Computed values

With DFT-PBEsol, we obtain for FeCo6Pt7 (C2/m) (+2% biaxial strain in the (001) plane) a longest Co–X distance (X = first-shell neighbor) of 2.683 Å and a perpendicular strain ε⊥ along the (001) normal of -1.737 %.

With r2SCAN+rVV10, we obtain for Fe3Rh5 (P4/mmm, #123) a magnetic moment of 1.27 Bohr magnetons per atom.

Calculations on Y2Ni4AlSi3 (P-4m2, #115) (+0.8% (001) biaxial strain) with vdW-DF-C09 (remark: doubtful) yield an average DOS within approximately ±0.2 eV of the Fermi level of 0.537 states/eV per atom.

Calculations on UReB3 (P6_3/mmc, #194) (+2.4% (0001) biaxial strain) with DFT-r2SCAN yield a lattice constant a of 5.183 Å, a unit-cell parameter c of 5.043 Å, a crystal density of 12.93 g cm⁻³, a mean nearest-neighbour distance of 2.048 Å, a shortest U–X distance (X in the first shell) of 2.636 Å and a longest U–X distance (X = first-shell neighbor) of 2.717 Å. When unstrained UReB3 (P63/mmc) is measured, a = 5.083, c = 5.095 Å (diffraction).